First-principles data

Ga3AlN4 (space group Pm), (001) in-plane biaxial strain of -2% | DFT-PBE | directionally averaged hole effective mass (harmonic mean) 0.558 mₑ | strain energy per atom 11.08 meV atom⁻¹ | mean in-plane normal stress in the tension-positive convention -7.814 GPa
rutile MnF2 (space group P42/mnm) | r²SCAN+rVV10 | magnetic moment 0.0 Bohr magnetons per atom
Rb2CdSnIBr5 (space group Pmmm) | revPBE+D3(BJ) | ΔEf -1.4 eV/atom
GaAlAs2 (space group P3m1), at 0.5 GPa | DFT-PBE | a-axis lattice constant 4.038 angstrom | lattice parameter c 6.647 angstrom | density 4.361 g/cm3 | average nearest-neighbor distance 2.476 angstrom | As-site bond length averaged over the 4 nearest neighbours 2.480 angstrom
K2CoTe2O6 (space group C2/m) | DFT-r2SCAN | calculated gap between occupied and unoccupied bands at the sampled k-points (may overestimate the band gap, reported as 0 below 0.1 eV) 1.83 eV
CuGaSSe (space group Cc) | DFT-PBE | calculated smallest direct gap 0.338 eV; vs measured: CuGaSSe (I-42d): optical gap = 1.92 eV (absorption)
Ge2Sb2S5 (space group P-3m1) | r²SCAN+rVV10 | CBM effective mass 0.23 mₑ
NbTe4 (space group P4/mcc) | HSEsol | calculated bandgap energy 0.0 eV; vs measured: band gap = 0 eV (metallic, no gap)
In2S2Se (space group Cc), -4.5% biaxial strain in the (001) plane, other dimensions held | DFT-PBEsol | strain energy per atom 62.89 meV atom⁻¹ | mean in-plane normal stress in the tension-positive convention -10.43 GPa
Sn2HfTiO6 (space group I4mm) | SevenNet-0 (machine-learned potential) | volume 14 A^3/atom
Ni2Ga3 (space group P-3m1) | DFT-PBE | a-axis lattice constant 4.076 angstrom | lattice parameter c 4.920 angstrom | density 7.660 g/cm3 | average nearest-neighbor distance 2.452 angstrom; vs measured: a = 4.054, c = 4.882 Å (β', trigonal or hexagonal)
L10 NiCu | DFT-PBEsol | a-axis lattice constant 2.467 angstrom | lattice parameter c 3.548 angstrom | density 9.404 g/cm3 | average nearest-neighbor distance 2.467 angstrom | shortest bond length from Ni to its first coordination sphere 2.467 angstrom | distance from Ni to its farthest first-shell neighbor 2.488 angstrom
HfSiC2 (space group P3m1) | PBE+SOC | CBM effective mass 0.58 mₑ
VCl3, isolated sheet | LDA+U (remark: not the ground state) | magnetic moment 0.0 Bohr magnetons per atom
GeSi3 (space group R3m), (0001) in-plane biaxial strain of -1.2% | DFT-PBEsol | min. optical phonon freq. at Γ (imag. as negative) 88.30 1/cm
GeBiSbS4, isolated sheet, isotropic in-plane strain of +2% | DFT-PBEsol | average nearest-neighbor distance 2.701 angstrom | geometric thickness (center to center of the outermost atoms) 9.437 angstrom | shortest bond length from S to its first coordination sphere 2.666 angstrom | distance from S to its farthest first-shell neighbor 2.962 angstrom
Mo3C2Si (space group P6_3/mmc) | SevenNet-l3i5 (machine-learned potential) | volume 12 A^3/atom
IrS2 (space group Pnnm) | DFT-PBEsol | volume 16 A^3/atom; vs measured: IrS2 (Pnma): volume = 16.54 Å³/atom (diffraction)
GeSnTe4, sheet | DFT-PBE | electron work function 5.1 eV
CoNi3Ge4 (space group Pm), -3% [001] uniaxial strain | DFT-PBEsol | distance from Ni to its farthest first-shell neighbor 2.754 angstrom | mean strain normal to the load axis 1.055 %
Pb3P2As4Cl4 (space group P3m1), 4 GPa | DFT (LDA) | volume 22 A^3/atom
Cr3Si-type Nb3Sb, +0.8% [001] uniaxial strain | DFT-PBE | density 8.974 g/cm3 | average nearest-neighbor distance 2.720 angstrom | shortest bond length from Nb to its first coordination sphere 2.633 angstrom | distance from Nb to its farthest first-shell neighbor 3.253 angstrom | mean strain normal to the load axis -0.190 %; vs measured: unstrained Nb3Sb (β-W, Pm-3n): density = 9.126 g/cm³
In2PAs (space group Pmn21), +2.25% shear strain between [010] and [001] | GFN1-xTB (tight binding) | strain energy per atom 0.687 meV atom⁻¹ | stress in shear 0.352 GPa
YNbO4 (space group P2/c), started as Pc | HSE06@PBE | calculated bandgap energy 5.4 eV; vs measured: YNbO4 (C2/c): band gap = 4.1 eV (powder, absorption edge and luminescence excitation)